Simulation summary

Cs3ClBr2 (P-3m1) / LDA / lowest zone-center optical phonon frequency (negative if imaginary) 47.31 cm^-1
Y2InO (R-3m) / PBEsol / compression modulus 92 GPa
MnFeCoSn (Pmmm), on the lattice of MnCoRuSn / HSE06 / magnetization M 2.08 Bohr magnetons per atom [experiment: unstrained MnFeCoSn (F-43m): saturation moment per atom = 1.025 μB (5 K, SQUID-VSM magnetometry)]
NbCoSi2 (P4/nmm) / HSE12s / cell volume per atom 13.4 Å³/atom
RbTaF6 (Fm-3m) / HSE06 (remark: without LO-TO splitting) / maximum zone-center phonon frequency (no LO-TO splitting) 704 cm^-1
Ti2IrNiCu2Al2 (P-4m2) / PBEsol / elastic modulus C33 215.2 GPa / elastic modulus C44 100.6 GPa / VRH Poisson's ratio 0.352 / polycrystalline P-wave velocity 5.576 km s⁻¹ / transverse wave speed c_T in a polycrystalline solid 2.661 km s⁻¹ / elastic Debye temperature θ_D 376.3 K
Ti2Nb2VFe (C2/m) / AM05 (remark: doubtful: it includes the strain energy of another functional's geometry) / energy relative to the composition-weighted average of Ti2V3Fe and Ti2Nb3Fe in their R-3m forms 25.79 meV atom⁻¹
Ga5AlN6 (C222) / HSE06 / average electron effective mass 0.22 m_e
SrCaMgTeO6 (Cm) / optPBE-vdW / average electron effective mass 0.50 m_e
RhSn2 (Fm-3m) / LDA / elastic modulus C44 33.43 GPa / VRH Poisson's ratio 0.368 / polycrystalline P-wave velocity 4.337 km s⁻¹ / transverse wave speed c_T in a polycrystalline solid 1.981 km s⁻¹ / elastic Debye temperature θ_D 242.5 K
Sr2RuGa (R3m), +0.75% biaxial strain in the (0001) plane / r²SCAN / out-of-plane strain ε_⊥ for the (0001) orientation -0.440 %
Gd3Te2Se (P-3m1) / HSE06 (remark: not the ground state) / cell volume per atom 28.1 Å³/atom
Ta3W5 (Cmmm) / PET-OMat-S (machine-learned potential) (remark: without LO-TO splitting) / maximum zone-center phonon frequency (no LO-TO splitting) 200 cm^-1
MgCd2S2Te (P3m1), +1.5% isotropic strain within the (0001) plane / HSE06 / out-of-plane strain ε_⊥ for the (0001) orientation -1.137 %
MgCu2SnSe4 (I-4), +1.5% shear deformation between [110] and [001] / HSE06 / calculated min. direct gap 0.952 eV
HfV2 (I4/mmm) / r²SCAN / e-ph resistivity at 300 K (I ∥ ab) 40.15 micro-ohm cm / ρ_ph(300 K) along c 60.88 micro-ohm cm / electron-phonon coupling constant λ 0.804 / mean free path l_e of conduction electrons at 300 K 2.550 nm [experiment: HfV2 (Fd-3m): resistivity = 70 μΩ cm (polycrystal, 293 K, four-probe); HfV2 (Laves phase, Fd-3m): electron–phonon coupling constant = 1]
RbAgC2 (P4/mmm) / PBE0 (remark: without LO-TO splitting) / maximum zone-center phonon frequency (no LO-TO splitting) 2053 cm^-1 [experiment: highest zone-centre phonon = 1961 cm⁻¹ (powder, Raman)]
Al5PAs4 (I-4m2) / MS1 / formation enthalpy -0.64 eV atom⁻¹
BaO4Br2 (Ccce) / PBEsol+D3(BJ) (remark: doubtful: it relaxed to a cell whose proportions differ from the given one's by over 8%) / formation enthalpy -1.15 eV atom⁻¹
AuCu4In (P3m1) / r2SCAN+SOC / cell volume per atom 14.6 Å³/atom
Li2TeSeO6F2 (Cm) / rVV10 / modulus of rigidity (Hill average) 9.84 GPa / aggregate Young's modulus Y (VRH) 25.28 GPa / highest Γ-point phonon frequency of the simulation cell 912.5 cm^-1 / energy relative to the composition-weighted average of LiSeO3F and LiTeO3F in their C2/m forms 3.333 meV atom⁻¹ / VRH Poisson's ratio 0.285
ZnTe (P6_422), +2.4% isotropic strain within the (11-20) plane / DD-r2SCANH / calculated energy gap 1.32 eV [experiment: unstrained ZnTe (cubic, F-43m): band gap = 2.26 eV (300 K)]
LaNiBi (F-43m), +2.4% shear strain between [001] and [110] / PBEsol / lowest zone-center optical phonon frequency (negative if imaginary) 112.3 cm^-1
LaPdGe2Si (I4mm) / PET-MAD-S 1.6 (machine-learned potential) / cell volume per atom 19.3 Å³/atom
SnPb2O4 (P1) / LDA / cell volume per atom 16.8 Å³/atom
Bi2Ga2AlSb5 (R3m), in the In2Ga2AlSb5 lattice / LDA / DOS within ~0.2 eV of E_F 0.404 states/eV per atom
La2TaNbSe8 (C2) / r2SCAN+SOC (remark: doubtful: it includes the strain energy of another functional's geometry) / formation enthalpy -1.39 eV atom⁻¹
InB4As2P3 (R3m) / LDA / formation enthalpy -0.05 eV atom⁻¹
Sc2AlN3 (C2/m), on the lattice of Sc2GaN3 / r²SCAN / average nearest-neighbor distance ⟨d_NN⟩ 2.137 Å / mean distance between the aluminum site and the 6 closest atoms 2.153 Å
Mn2FeSi (P4/mmm) / PBEsol / magnetization M 0.75 Bohr magnetons per atom
TaRh5 (P-62m) / PBEsol / compression modulus 289 GPa
In3GaP2Sb2 (C2/m) / PBEsol / cell volume per atom 22.7 Å³/atom